{"formula": "β-TaON", "sg": "P21/c", "case": "neutral N vacancy", "xc": "r2SCAN with the RPA's correction", "nitrogen vacancy energy E_vac with the random-phase approximation (RPA) correction [eV]": 2.95}
{"formula": "bixbyite indium oxide", "sg": "Ia3̄", "case": "O self-interstitial (Oᵢ)", "xc": "the study of a defect in DD-RSH-CAM (with r2SCAN's lattice and size correction)", "donor ionisation energy EC − ED calculated with DD-RSH-CAM [eV]": 1.82, "defect acceptor level above the VBM (DD-RSH-CAM) [eV]": 3.38, "DD-RSH-CAM depth of the defect's deepest level from the nearer band edge [eV]": 1.82}
{"formula": "Co₂Ni₅", "sg": "C2/c", "xc": "DFT-r2SCAN", "total magnetic moment per atom [μB/atom]": 1.06}
{"formula": "ordered Mg₀.₅Cd₀.₅Te₀.₅Se₀.₅", "sg": "R3m", "xc": "r2SCAN+rVV10", "cell volume per atom [Å³ per atom]": 30.4}
{"formula": "Mn3Co4Ga", "sg": "I4/mmm", "case": "(100) surface, slab: large", "xc": "DFT-r2SCAN", "DFT-r2SCAN adsorption energy of atomic carbon [eV]": 1.076}
{"formula": "K₅AuP₂", "sg": "P6₃/mmc", "expt.": "volume 32.18 Å³/atom (diffraction)", "xc": "r2SCAN+rVV10", "cell volume per atom [Å³ per atom]": 31.5}
{"formula": "HoTh₂Si₂", "sg": "P4/mbm", "xc": "DFT-r2SCAN", "crystallographic density Dx [g/cm3]": 9.09, "energy relative to competing phases [meV per atom]": 1, "electronic DOS g(EF) [per eV per atom]": 0.70}
{"formula": "Sc₂Tc₃Fe", "sg": "P6₃/mmc", "xc": "DFT-r2SCAN", "formation energy from the elements [eV atom⁻¹]": -0.28}
{"formula": "Nb2O3", "sg": "C2/c", "xc": "DFT-r2SCAN", "formation energy from the elements [eV atom⁻¹]": -2.55}
{"formula": "SrBiO₂(NO₃)", "sg": "Cmcm", "xc": "DFT-r2SCAN", "crystallographic density Dx [g/cm3]": 5.30, "energy relative to competing phases [meV per atom]": 13, "cohesive energy (E_coh) [eV atom⁻¹]": 4.37}
{"formula": "scheelite-type hafnium germanate", "case": "neutral O vacancy (V_O)", "xc": "r2SCAN with the RPA's correction", "oxygen vacancy energy E_vac with the random-phase approximation (RPA) correction [eV]": 4.61}
{"formula": "monoclinic Sr₂ScSbO₆", "expt.": "Sr2ScSbO6 (tetragonal): density 5.49 g/cm³", "xc": "r2SCAN+rVV10", "crystallographic density Dx [g/cm3]": 5.63, "energy relative to competing phases [meV per atom]": -101, "cohesive energy (E_coh) [eV atom⁻¹]": 5.84}